Within r2SCAN meta-GGA, Ca2RuIr3Ga4 (space group P-4m2) is found to have an imaginary part of the dielectric constant due to interband transitions at 0.5 eV of 57, an imaginary part of the dielectric constant due to interband transitions at 0.75 eV of 50, an imaginary part of the dielectric constant due to interband transitions at 1 eV of 40, an imaginary part of the dielectric constant due to interband transitions at 1.25 eV of 34, an imaginary part of the dielectric constant due to interband transitions at 1.5 eV of 29 and an imaginary part of the dielectric constant due to interband transitions at 2 eV of 22.
Within r2SCAN meta-GGA, trigonal Al2CuNi3Zr2 (space group P3m1) is found to have a 3p-projected electron count per Al site in the occupied bands of 2.6 and a centre of gravity of the occupied Al 3p states with respect to the Fermi energy of -2.95 eV.
Within r2SCAN meta-GGA, orthorhombic MnVB2 (space group Amm2) is found to have a bulk modulus B_0 of 230 GPa.
Within HSE06 hybrid DFT, orthorhombic YLa3Te6 (space group Pnnm) is found to have a computed electronic band gap of 0.49 eV.
Within r²SCAN+rVV10, Tl3Ca2CeSe6 (space group C2/m) is found to have a CIE 1976 lightness of 55, an a* value of 5, a b* (CIELAB color) of 6 and a C* of 8.
orthorhombic AlPdMg (space group Pbcm) was studied in r2SCAN meta-GGA, where its unscreened plasma frequency equals 4.96 eV, its root-mean-square Fermi velocity equals 7.95 ×10⁵ m/s, its bulk resistivity × electron mean free path equals 17.0 ×10⁻¹⁶ Ω m², its smallest principal plasma frequency equals 3.77 eV, its highest plasma frequency ω_p in any direction equals 5.52 eV and its figure of merit ρλ along the optimal transport axis equals 13.2 ×10⁻¹⁶ Ω m².
Within r2SCAN meta-GGA, Cu7Ag (space group Pmmm) is found to have a second-order elastic constant C44 of 90.4 GPa, a second-order elastic constant C55 of 37.4 GPa and a second-order elastic constant C66 of 89.2 GPa.
tetragonal Ag2Fr3Br7 (space group I4/mmm) was studied in r²SCAN+rVV10, where its computed electronic band gap equals 0.00 eV.
monoclinic SnRbF5 (space group C2/c) was studied in r2SCAN meta-GGA, where its mean Bader basin volume V_Bader of Rb equals 26.7 Å3, its mean Bader basin volume V_Bader of Sn equals 9.5 Å3 and its mean Bader basin volume V_Bader of F equals 17.4 Å3.
triclinic GaNi8P2 (space group P-1) was studied in r2SCAN meta-GGA, where its computed electronic band gap equals 0.00 eV.
Within r2SCAN meta-GGA, orthorhombic SnCoLu (space group Pnma) is found to have a net magnetic moment μ of 0.00 μB per atom.
Within r2SCAN meta-GGA, tetragonal Ga2Cu2La (space group I4/mmm) is found to have a bulk modulus B_0 of 90 GPa.
rhombohedral Co3Fe4 (space group R-3m) was studied in r2SCAN meta-GGA, where its R at λ = 450 nm equals 52 %, its R at λ = 550 nm equals 56 %, its R at λ = 633 nm equals 59 % and its R at λ = 650 nm equals 60 %.
As measured, AgS2O6F2 (P21/c) has a Curie-Weiss temperature of 34.1 K. Within r²SCAN+rVV10, AgS2O6F2 (space group P-1) is found to have a magnetic ordering temperature in the mean-field approximation of 73 K, a θ_CW of -73 K, a magnon bandwidth W of 38 meV and a maximum magnon propagation speed of 28 km s⁻¹.
Within HSE06 hybrid DFT, monoclinic ZnAgCaCl5 (space group C2/c) is found to have a computed electronic band gap of 4.83 eV.
Within r²SCAN+rVV10, V2CS2 (space group R-3m) is found to have a mean Bader charge on vanadium atoms of 1.55 e, a mean Bader charge on carbon atoms of -1.72 e and a mean Bader charge on sulfur atoms of -0.69 e.
Within r2SCAN meta-GGA, LaAu3Ge (space group Cm) is found to have an unscreened plasma frequency of 4.43 eV, a root-mean-square Fermi velocity of 6.27 ×10⁵ m/s, a bulk resistivity × electron mean free path of 17.2 ×10⁻¹⁶ Ω m², a smallest principal plasma frequency of 4.26 eV, a highest plasma frequency ω_p in any direction of 4.69 eV and a figure of merit ρλ along the optimal transport axis of 16.4 ×10⁻¹⁶ Ω m².
cubic AuPt3 (space group Pm-3m) was studied in r2SCAN meta-GGA, where its ε_1 at 633 nm equals -18 and its ε″(633 nm) equals 20.
tetragonal GaPd4Sr2As3 (space group P-4m2) was studied in r2SCAN meta-GGA, where its ΔE_f equals -0.82 eV/atom.
Within r2SCAN meta-GGA, tetragonal Pd5TaAs (space group P4/mmm) is found to have an unscreened Drude plasma energy of 2.69 eV, a lowest plasmon energy ħω_pl of 21.26 eV, an opaque-surface solar absorptance α_sol of 44 %, a luminous transmittance of a 10 nm thick film of 17 %, a width of the hyperbolic region of 0.00 eV and a mean imaginary dielectric constant ε₂ due to interband transitions at wavelengths of 800 to 2500 nm of 32.
cubic Al7Pt3 (space group Im-3m) was studied in r2SCAN meta-GGA, where its ΔE_f equals -0.81 eV/atom.
Within r²SCAN+U, tetragonal NiMgO2 (space group P4/mmm) is found to have a separation of the two highest valence bands in the VBM spin channel of 0.00 eV.
tetragonal CuZrHf2 (space group P4/mmm) was studied in r2SCAN meta-GGA, where its nearest-neighbour bond length d(Hf–Cu) equals 2.82 angstrom and its nearest-neighbour bond length d(Hf–Zr) equals 3.15 angstrom.
Within r2SCAN meta-GGA, trigonal AuAg2Y3 (space group P-3m1) is found to have a R at λ = 450 nm of 32 %, a R at λ = 550 nm of 40 %, a R at λ = 633 nm of 53 % and a R at λ = 650 nm of 56 %.
Within r2SCAN meta-GGA, tetragonal Fe2PrGe2 (space group I4/mmm) is found to have a Fe site magnetic moment without 4f moments of 2.84 μ_B and a Ge site magnetic moment without 4f moments of -0.06 μ_B.
Within r2SCAN meta-GGA, rhombohedral Rb6AsF12 (space group R-3) is found to have a mean Bader basin volume V_Bader of Rb of 26.3 Å3, a mean Bader basin volume V_Bader of As of 5.0 Å3 and a mean Bader basin volume V_Bader of F of 17.2 Å3.
Within r2SCAN meta-GGA, tetragonal CoScBC (space group P4/nmm) is found to have an imaginary part of the dielectric constant due to interband transitions at 3 eV of 12 and an imaginary part of the dielectric constant due to interband transitions at 5 eV of 7.3.
Within r²SCAN+rVV10, triclinic TcHBrCl6 (space group P1) is found to have a H NQCC (absolute value) of 0.073 MHz, a highest nuclear quadrupole resonance frequency of hydrogen of 0.057 MHz, a principal EFG component V_zz at the Br site of 128 ×10²¹ V/m², a Br-site field-gradient asymmetry parameter of 0.01, a Br NQCC (absolute value) of 953 MHz and a highest nuclear quadrupole resonance frequency of bromine of 476 MHz.
Within r²SCAN+rVV10, tetragonal C24H20O4PRe (space group I-4) is found to have a DOS effective mass m_d* of the conduction band of 9.4 m_e, a conduction band effective density of states N_c at 300 K of 7.2e+20 per cm³, an energy separation between the two lowest conduction bands of 0.22 eV, an effective hole mass of 15 m_e, a hole DOS effective mass of 13 m_e and a N_v at 300 K of 1.2e+21 per cm³.
orthorhombic SnPbCd2Rb4 (space group Amm2) was studied in HSE06 hybrid DFT, where its computed E_g^dir equals 0.65 eV, its computed fundamental gap including spin–orbit effects equals 0.45 eV and its computed smallest same-k valence-to-conduction gap with SOC equals 0.63 eV.
tetragonal Al9HfY2 (space group P4/mmm) was studied in r2SCAN meta-GGA, where its distance between nearest aluminum atoms equals 2.89 angstrom, its nearest-neighbour bond length d(Hf–Al) equals 2.89 angstrom and its nearest-neighbour bond length d(Y–Al) equals 2.96 angstrom.
Within r2SCAN meta-GGA, monoclinic Li6AtBr5 (space group C2/m) is found to have an energy separation between the two highest valence bands of 0.15 eV.